Simulation summary

## Sc2GaAlO6 (space group Cm, No. 8)
PBE results
remark: doubtful
direction-averaged hole mass mh (harmonic mean): 1.813 m0

## Sn3N4 (space group P31c)
RPBE results
remark: doubtful: it includes the strain energy of another functional's geometry
formation enthalpy: 0.48 eV atom⁻¹

## MnFePt2 (space group Pmmm, No. 47)
MACE-MPA-0 (machine-learned potential) results
shear modulus (VRH average): 71.03 GPa
modulus of elasticity (Hill average): 189.8 GPa

## CdS (space group P63mc)
MACE-MPA-0 (machine-learned potential) results
volume: 26.3 Å^3/atom
experiment: CdS (F-43m): volume = 24.81 Å³/atom (diffraction)

## InB2P3 (space group P3m1, No. 156), external pressure of 8 GPa
SevenNet-l3i5 (machine-learned potential) results
volume: 14.0 Å^3/atom

## Nb2S3Te (space group P3m1)
rev-vdW-DF2 results
volume: 21.0 Å^3/atom

## Hf6C5N (space group P-3m1)
PBEsol results
formation enthalpy: -1.22 eV atom⁻¹

## SiSe2 (silicon diselenide) (space group I-42d, No. 122)
RPBE results
remark: doubtful
effective mass of electrons: 0.62 m0

## Tl6SiGeF14 (space group Cmmm, No. 65)
revPBE results
calculated band-gap energy: 3.59 eV

## Sn3Si (space group P-6m2, No. 187)
PET-MAD-S 1.6 (machine-learned potential) results
formation enthalpy: 0.11 eV atom⁻¹

## GaS (gallium(II) sulfide), 2D sheet
PET-OMat-S (machine-learned potential) results
lowest optical phonon frequency at Γ (imaginary shown as negative): 65.77 cm⁻¹

## LaAuSb2 (space group P4/nmm, No. 129)
r²SCAN results
calculated band-gap energy: 0.00 eV
experiment: band gap = 0 eV (a metal, no gap)

## TiO2 (titania) (space group P3121, No. 152)
mBJ results
remark: doubtful
direction-averaged hole mass mh (harmonic mean): 2.371 m0
experiment: TiO2 (anatase, I41/amd): hole mass = 0.8 m_e

## TiNb (space group Cmmm, No. 65)
SevenNet-l3i5 (machine-learned potential) results
formation enthalpy: 0.01 eV atom⁻¹

## SnHfSi2O8 (space group Pmmm, No. 47)
MACE-MPA-0 (machine-learned potential) results
bulk modulus B: 227 GPa

## Ag2GeS3 (space group Cmc21)
r²SCAN results
effective mass of electrons: 0.17 m0

## Nb2TiVS8 (space group Cm, No. 8), (001) in-plane biaxial strain of +3%
HSE06 results
largest single-site spin moment (m_max): 1.602 Bohr magnetons

## InGaCl2Br2 (space group C2/m, No. 12), (100) in-plane biaxial strain of +2%
rev-vdW-DF2 results
volume: 27.6 Å^3/atom

## CaCO3 (space group Pnma), -1.6% biaxial strain in the (001) plane
PBEsol results
direction-averaged hole mass mh (harmonic mean): 2.548 m0
ΔE vs. the undeformed cell: 1.740 meV per atom
mean biaxial stress (tension positive): -1.340 GPa

## Mo4S3Te5 (space group Cm), -1.5% uniaxial strain along [100]
rev-vdW-DF2 results
ΔE vs. the undeformed cell: 0.853 meV per atom
longitudinal stress in uniaxial tension (+) or compression (−): -0.776 GPa

## GaAgO2 (space group P63/mmc), on the lattice of ScAgO2
r²SCAN results
remark: without LO-TO splitting
highest optical phonon frequency at Γ: 615 cm⁻¹
experiment: unstrained GaAgO2 (3-layer polytype, R-3m): highest zone-centre phonon = 674 cm⁻¹ (powder, Raman)

## WReO6 (space group P4/mmm, No. 123), (001) in-plane biaxial strain of -1.2%
SevenNet-0 (machine-learned potential) results
ΔE vs. the undeformed cell: 8.411 meV per atom
mean biaxial stress (tension positive): -8.284 GPa

## Sn3SeTe2 (space group P-3m1, No. 164), (0001) in-plane biaxial strain of -0.75%
r²SCAN results
ΔE vs. the undeformed cell: 0.863 meV per atom
mean biaxial stress (tension positive): -0.584 GPa

## In2NSb (space group P3m1, No. 156)
PBE results
volume: 24.4 Å^3/atom

## HfZr3S8 (space group Amm2, No. 38)
r²SCAN results
calculated band-gap energy: 1.16 eV

## GaAlN2 (space group Cm, No. 8), +0.5% axial strain in the [010] direction
HSE06@PBE results
calculated smallest valence-to-conduction band gap at the same k-point: 4.278 eV

## W2HfMoS4Se4, 2D sheet
SCAN results
electronic density of states near the Fermi level (within about 0.2 eV): 0.379 states/eV per atom

## Pb2ZrTiO6 (PZT 50/50) (space group Pmm2, No. 25), (100) in-plane biaxial strain of -0.75%
PBE results
ΔE vs. the undeformed cell: 0.978 meV per atom
mean biaxial stress (tension positive): -1.281 GPa

## B2AlAs3 (space group Imm2, No. 44)
vdW-DF results
longitudinal wave velocity of the polycrystalline aggregate: 6.622 km s⁻¹
polycrystalline shear wave velocity: 4.149 km s⁻¹
ΘD (elastic): 521.7 K

## LaTi3Si4 (space group Pm, No. 6)
r²SCAN results
volume: 17.8 Å^3/atom

## K4PbP2 (space group R-3m, No. 166)
PBEsol results
density: 2.728 g/cc
mean nearest-neighbor separation: 3.032 angstrom
length of lattice vector a: 5.598 angstrom
cell parameter along the c axis: 28.63 angstrom
average Pb-site bond length (2 nearest neighbors): 2.641 angstrom

## InGaAl2N4 (space group P-6m2, No. 187)
r2SCAN+D3(BJ)-ATM+SOC results
volume: 11.5 Å^3/atom